Simulation summary

[r2SCAN+SOC] Ta₃Nb₃Pt₂ (#25): formation energy = -0.5 eV/atom
[HSE06] SrLa2SnO6 (R3), R3 order with 40% unlike pairs (remark: doubtful: a label or description may not fit the structure that was computed): energy relative to the R3 order with 71% unlike pairs = 12.13 meV/atom
[MACE-MPA-0 (machine-learned potential)] Ga₄Al₃NP₆ (#160) (remark: without LO-TO splitting): highest zone-center phonon = 604 cm-1
[PBEsol] NbWCo₄ (#216): formation energy = -0.1 eV/atom
[HSE06+D3] antimony selenoiodide (SbSeI) (#186): volume = 33 Å³/atom [measured: SbSeI (Pnma): volume 31.15 Å³/atom (diffraction)]
[M06-SX] Rb₂CsNbO₄ (#121), strained +4.5% in shear between [001] and [100]: calculated smallest direct gap = 5.032 eV
[r2SCAN] HfSiGe₂O₈ (#2), ordered P1̄ structure with 50% unlike-atom pairs: formation energy = -2.5 eV/atom
[MACE-MPA-0 (machine-learned potential)] CuNbMo₁₄ (#65): volume = 16 Å³/atom
[PBEsol] MnFePtNi (#99), under 12 GPa (remark: not the ground state; doubtful: the cell's symmetry or starting geometry may have kept it from a lower structure): lattice constant a = 3.022 Å, lattice constant c = 5.092 Å, density = 13.02 g/cm³, mean distance to the nearest neighbour = 2.372 Å, shortest distance from Ni to its first shell of neighbours = 2.408 Å, longest distance from Ni to its first shell of neighbours = 3.022 Å
[PBEsol] PuCu₂Si₂ (#139): volume = 15 Å³/atom
[HSE06] hafnium indium carbide MAX phase: density of states within about 0.2 eV of the Fermi level = 0.173 states/eV per atom
[r2SCAN] Sn2Ge5Se7 (R-3m), +1.5% biaxial strain in the (0001) plane: lattice constant a = 4.105 Å, lattice constant c = 68.93 Å, density = 5.712 g/cm³, mean distance to the nearest neighbour = 2.873 Å, shortest distance from Ge to its first shell of neighbours = 2.841 Å, longest distance from Ge to its first shell of neighbours = 2.849 Å
[r2SCAN] Ir₂PtAl₃ (#123): volume = 14 Å³/atom
[HSE06] MgNi₂O₃ (#12) (remark: doubtful: two programs disagree under PBEsol): magnetic moment = 0.7 μB/atom
[r2SCAN] MgY₂Zn₂Cd₂ (#2): lattice constant a = 4.631 Å, lattice constant b = 5.800 Å, lattice constant c = 6.613 Å, density = 6.000 g/cm³, mean distance to the nearest neighbour = 2.750 Å
[PBEsol] ZrPtO4 (I41md): volume = 12 Å³/atom
[LDA] PuGe₃ (#221) (remark: not the ground state): formation energy = -0.5 eV/atom
[GFN1-xTB (tight binding)] Zr5S8 (R-3m) (remark: doubtful: it relaxed to a cell whose proportions differ from the given one's by over 8%): density of states within about 0.4 eV of the Fermi level = 2.390 states/eV per atom, shear modulus (Hill average) = 21.00 GPa, Young's modulus (Hill average) = 54.37 GPa, elastic constant C11 = 84.05 GPa, elastic constant C12 = 32.39 GPa, elastic constant C13 = 31.57 GPa
[MACE-MPA-0 (machine-learned potential)] LaCoSnN (P4/nmm): lowest optical phonon at the zone centre (negative if imaginary) = 54.98 cm⁻¹
[M06-2X] BaBi₂Al₂O₇ (#155), -3% uniaxial deformation along [0001]: calculated smallest direct gap = 7.519 eV
[N12] VIrSe₄ (#12) (remark: doubtful: it includes the strain energy of another functional's geometry): formation energy = -0.3 eV/atom
[HSE06] Tl₂RhF₆ (#225), -1% uniaxial deformation along [110] (remark: doubtful: the cells may differ in a second way, such as a distortion that only some of them made, so their differences needn't come from the stated change): calculated band gap = 1.4 eV
[PBEsol] Ga₃B₃As₄Bi₂ (#156), +3% uniaxial deformation along [112̄0]: volume = 21 Å³/atom
[PBEsol] zinc peroxide (ZnO₂) (#141): density of states within about 0.2 eV of the Fermi level = 1.075 states/eV per atom, energy relative to the Pa-3 structure = 564.1 meV/atom
[MACE-MPA-0 (machine-learned potential)] Fe₂AlSi (#123): formation energy = -0.5 eV/atom
[PBEsol] Mn₂Co₂₁B₆ (#225): lattice constant a = 10.27 Å, density = 8.661 g/cm³, mean distance to the nearest neighbour = 2.081 Å, shortest distance from Mn to its first shell of neighbours = 2.318 Å, longest distance from Mn to its first shell of neighbours = 2.318 Å
[optB88-vdW] germania (GeO₂) (#141): volume = 11 Å³/atom [measured: GeO2 (P42/mnm): volume 9.26 Å³/atom (diffraction)]
[optB88-vdW] SrNi2Ga2 (I4/mmm): density of states within about 0.2 eV of the Fermi level = 0.706 states/eV per atom
[PBEsol] chalcopyrite-type CuPN₂, -2.4% uniaxial deformation along [001]: electron effective mass = 0.41 m_e
[BEEF-vdW] Sc₈C₂N₂Se₃S (#12): volume = 16 Å³/atom
[r2SCAN] orthorhombic perovskite strontium molybdate(IV) (#74): calculated band gap = 0.0 eV
[r2SCAN] Sr₃Ag₂Zn₂P₄ (#164), +1.2% isotropic strain within the (101̄0) plane: lattice constant c = 15.57 Å, density = 4.883 g/cm³, mean distance to the nearest neighbour = 2.663 Å, shortest distance from Ag to its first shell of neighbours = 2.477 Å, longest distance from Ag to its first shell of neighbours = 2.486 Å, strain normal to the (10-10) plane = -0.701 %